Calculated properties

rubidium cobalt fluoride (RbCoF₃) [Pm3̄m, No. 221] / LDA (remark: doubtful: the average over energy may be far from the value at the Fermi level itself, and can even change the other way) / density of states within about 0.4 eV of the Fermi energy 0.771 states/eV per atom
ordered ZrS₀.₅Se₀.₂₅Te₁.₂₅ [Pm, No. 6], in the unit cell of Mo₄S₂SeTe₅ / r2SCAN+rVV10 (remark: doubtful) / density of states within about 0.4 eV of the Fermi energy 0.782 states/eV per atom
AuAg₉In₂ [Cmmm, No. 65], under 12 GPa pressure / PBE / density of states within about 0.4 eV of the Fermi energy 0.282 states/eV per atom
ZrSi6C4Ge3 [R3m] / PBE (remark: doubtful) / density of states within about 0.4 eV of the Fermi energy 0.266 states/eV per atom
LaEuP₂O₈ [I4̄m2, No. 119], +1% biaxial strain parallel to (110) / PBEsol / density of states within about 0.4 eV of the Fermi energy 0.718 states/eV per atom / spin polarization near the Fermi level 92.97 % / highest spin moment of any atom 6.033 Bohr magnetons / E(ε) − E(0) 1.049 meV/atom / avg. in-plane stress (+ = tension) 1.411 GPa
CsFe₂SiAs [I4mm, No. 107], FM state / PBE / density of states within about 0.4 eV of the Fermi energy 0.778 states/eV per atom / spin polarization near the Fermi level -62.97 % / highest spin moment of any atom 1.388 Bohr magnetons
CoPtNi₂Si₄ [Pm, No. 6], +2% biaxial strain parallel to (010) / PBEsol / density of states within about 0.4 eV of the Fermi energy 0.308 states/eV per atom
Mo₃ReS₆Se₂ [P3m1, No. 156], +3% biaxial strain parallel to (0001) / PBE+D3(BJ) (remark: doubtful) / density of states within about 0.4 eV of the Fermi energy 0.294 states/eV per atom
PtNi₃SnSi [P3m1, No. 156] / PBE / density of states within about 0.4 eV of the Fermi energy 0.524 states/eV per atom
InB2As3 [P-3m1], at 4.5 GPa / r2SCAN / density of states within about 0.4 eV of the Fermi energy 0.339 states/eV per atom
TaC [P3m1] / PBE / density of states within about 0.4 eV of the Fermi energy 0.396 states/eV per atom
Hf₄SiC [Imma, No. 74] / PBE / density of states within about 0.4 eV of the Fermi energy 0.585 states/eV per atom
Sn2GeSi [Pm], +2.4% shear strain between [010] and [100] / PBE+D3 / density of states within about 0.4 eV of the Fermi energy 0.088 states/eV per atom / E(ε) − E(0) 1.635 meV/atom / shear stress σ_s 0.773 GPa
ordered Zr₀.₅Ti₀.₅Ge [Pmmn, No. 59] / PBE / density of states within about 0.4 eV of the Fermi energy 0.494 states/eV per atom
ordered Ba₀.₇₅Sr₀.₂₅Si₂ [Cmmm, No. 65], +1.6% equibiaxial strain in (001), other strain components zero / PBE / density of states within about 0.4 eV of the Fermi energy 0.486 states/eV per atom
Ti₂TaMoSe₈ [Pmm2, No. 25], +2.4% biaxial strain parallel to (010) / LDA / density of states within about 0.4 eV of the Fermi energy 0.570 states/eV per atom / E(ε) − E(0) 14.09 meV/atom / avg. in-plane stress (+ = tension) 4.487 GPa
PtCu₃Al₈ [C222, No. 21] / PBEsol / density of states within about 0.4 eV of the Fermi energy 0.370 states/eV per atom
Ti2Pt2SSe7 [P3m1] / GFN1-xTB (tight binding) (remark: doubtful: it relaxed to a cell whose proportions differ from the given one's by over 8%) / density of states within about 0.4 eV of the Fermi energy 0.887 states/eV per atom
NbRu4MoC6 [P-6m2], +4.5% uniaxial strain along [0001] / PBEsol / density of states within about 0.4 eV of the Fermi energy 0.542 states/eV per atom / E(ε) − E(0) 39.06 meV/atom / σ_uniaxial (tensile > 0) 28.16 GPa
Mo4SeTe7 [Pm], -0.5% uniaxial strain along [100] / PBE+D3(BJ) / density of states within about 0.4 eV of the Fermi energy 0.363 states/eV per atom / E(ε) − E(0) 0.280 meV/atom / σ_uniaxial (tensile > 0) -0.627 GPa
HfMn₆Sn₆ [P6/mmm, No. 191] / PBEsol / density of states within about 0.4 eV of the Fermi energy 0.547 states/eV per atom / spin polarization near the Fermi level -2.52 % / highest spin moment of any atom 2.253 Bohr magnetons; vs experimental value: ordered moment 2.18 μB (powder, for Mn, 2 K, neutron diffraction)
BiSbTe₄ [C2/m, No. 12] / r2SCAN / density of states within about 0.4 eV of the Fermi energy 0.571 states/eV per atom
HfZr2N3 [Cm], -1.2% uniaxial strain along [001] / r2SCAN / density of states within about 0.4 eV of the Fermi energy 0.241 states/eV per atom / E(ε) − E(0) 2.001 meV/atom / σ_uniaxial (tensile > 0) -4.403 GPa
T2-Mo₅B₂Si, under 20 GPa pressure / PBEsol / density of states within about 0.4 eV of the Fermi energy 0.574 states/eV per atom
TiMo₂Ni₉ [R3m, No. 160] / SCAN / density of states within about 0.4 eV of the Fermi energy 0.796 states/eV per atom
Ni₄O₅ [Cmcm, No. 63] / PBEsol / density of states within about 0.4 eV of the Fermi energy 0.745 states/eV per atom / spin polarization near the Fermi level -2.06 % / highest spin moment of any atom 0.503 Bohr magnetons
VHf₂NbO₈ [Cmm2, No. 35] / PBEsol (remark: doubtful) / density of states within about 0.4 eV of the Fermi energy 0.313 states/eV per atom / spin polarization near the Fermi level 94.66 %
Na₂PF [P3, No. 143], under uniaxial strain of +1.5% in the [0001] direction / PBEsol / density of states within about 0.4 eV of the Fermi energy 0.387 states/eV per atom / E(ε) − E(0) 0.456 meV/atom / σ_uniaxial (tensile > 0) 0.628 GPa
Ta₂MoO₈ [Cmmm, No. 65] / vdW-DF-cx (remark: doubtful) / density of states within about 0.4 eV of the Fermi energy 0.061 states/eV per atom
AgSbOSe [P3m1] / PBE / density of states within about 0.4 eV of the Fermi energy 0.343 states/eV per atom
Nb₄AlTe₈ [F4̄3m, No. 216] / RPBE (remark: doubtful) / density of states within about 0.4 eV of the Fermi energy 0.559 states/eV per atom
GeBiGa3Te7 [P3m1], +0.75% biaxial strain in the (0001) plane / r2SCAN (remark: doubtful: the average over energy may be far from the value at the Fermi level itself, and can even change the other way) / density of states within about 0.4 eV of the Fermi energy 0.289 states/eV per atom